Calculations on orthorhombic selenium dioxide (SeO₂) (space group Pmc2₁, no. 26) (+3% [010] uniaxial strain) with HSE06+D3 yield an average volume per atom of 15 Å³ per atom. In experiments on unstrained SeO2 (P42/mbc), the volume is 14.75 Å³/atom (286 K, diffraction).

With DFT (r2SCAN), we obtain for tetragonal Ti₂InSb₃ (space group P4̄m2, no. 115) an average volume per atom of 22 Å³ per atom.

Calculations on tetragonal CaPd₂Ag₄ (space group I4/mmm, no. 139) with PET-OMAD-S (machine-learned potential) yield an average volume per atom of 18 Å³ per atom.

Calculations on rhombohedral ordered Sn₀.₁Ge₀.₃Si₀.₆ (space group R3m, no. 160) (biaxial ε∥ = -1.2%, (0001) plane) with DFT-PBEsol yield an average volume per atom of 22 Å³ per atom.

Calculations on hexagonal HfNb₂ (space group P6̄m2, no. 187) with DFT (r2SCAN) yield an average volume per atom of 19 Å³ per atom.

Calculations on hexagonal Zr₂OS (space group P6₃/mmc, no. 194) with DFT (LDA) yield an average volume per atom of 14 Å³ per atom.

With hybrid DFT (HSE06), we obtain for orthorhombic BaSnZnSb₂ (space group Cmc2₁, no. 36) an average volume per atom of 32 Å³ per atom.

With PET-OMAD-S (machine-learned potential), we obtain for chalcopyrite CuAlS2 (space group I-42d) an average volume per atom of 18 Å³ per atom. As measured, CuAlS2 (I-42d) has a volume of 18.38 Å³/atom (diffraction).

With DFT-PBEsol, we obtain for tetragonal MoAlSb (space group I4mm, no. 107) an average volume per atom of 17 Å³ per atom.

Calculations on hcp cadmium (-1.5% [112̄0] uniaxial strain) with DFT (r2SCAN) yield an average volume per atom of 22 Å³ per atom. Measurements on unstrained Cd (P63/mmc) find a volume of 21.59 Å³/atom (diffraction).

Calculations on Mg5ZnO6 (space group P-3m1) (+0.75% biaxial strain in the (0001) plane) with DFT (r2SCAN) yield an average volume per atom of 9 Å³ per atom.

With DFT-PBEsol, we obtain for hexagonal Sc₂CSe (space group P6₃/mmc, no. 194) an average volume per atom of 16 Å³ per atom.